DFT results

Within PBE, cubic NbW₃ (Fm3̄m) is found to have a volume per atom of 16 Å^3/atom. tetragonal Ca₂TiNbO₆ (P4/mmm) was studied in PBE, where its volume per atom equals 12 Å^3/atom. trigonal SnSSe (P3m1) was studied in optB88-vdW, where its volume per atom equals 26 Å^3/atom. Within PET-OMAD-S (machine-learned potential), orthorhombic YSc₂AlGa₂N₆ (Pmm2) is found to have a volume per atom of 11 Å^3/atom. rhombohedral Li₄TaBiNb₂O₁₂ (R3) was studied in revPBE, where its volume per atom equals 12 Å^3/atom. rhombohedral YScInAlO₆ (R3) was studied in LDA, where its volume per atom equals 11 Å^3/atom. trigonal Mg₂CdZn₃S₃Se₃ (P31m) was studied in PBE, where its volume per atom equals 24 Å^3/atom. monoclinic Hf₂Zr₂CN₃ (C2/m) was studied in MACE-MPA-0 (machine-learned potential), where its volume per atom equals 12 Å^3/atom. BiSbS3 (Cm) was studied in PET-OMAD-S+D3(BJ) (machine-learned potential), where its volume per atom equals 22 Å^3/atom. Within LDA, monoclinic GePbSi₂C₃Sn (Pm) is found to have a volume per atom of 15 Å^3/atom. Ni2InSb (Pmn21) was studied in MACE-MPA-0 (machine-learned potential), where its volume per atom equals 17 Å^3/atom. triclinic Cd₆Hg₂MgZnSe₁₀ (P1) was studied in r2SCAN, where its volume per atom equals 28 Å^3/atom. monoclinic ordered W₀.₅Mo₀.₅S₂ (Cm) was studied in PBE+D3(BJ), where its volume per atom equals 17 Å^3/atom. NaCl-type caesium iodide was studied in PBEsol, where its volume per atom equals 56 Å^3/atom. Experimentally, CsI (Pm-3m) has a volume of 47.62 Å³/atom (diffraction). HfZrO4 (P21) was studied in PBEsol, where its volume per atom equals 11 Å^3/atom. zinc-blende GaAs (F-43m) was studied in r2SCAN, where its volume per atom equals 23 Å^3/atom. In experiments on GaAs (F-43m), the volume is 22.59 Å³/atom (diffraction).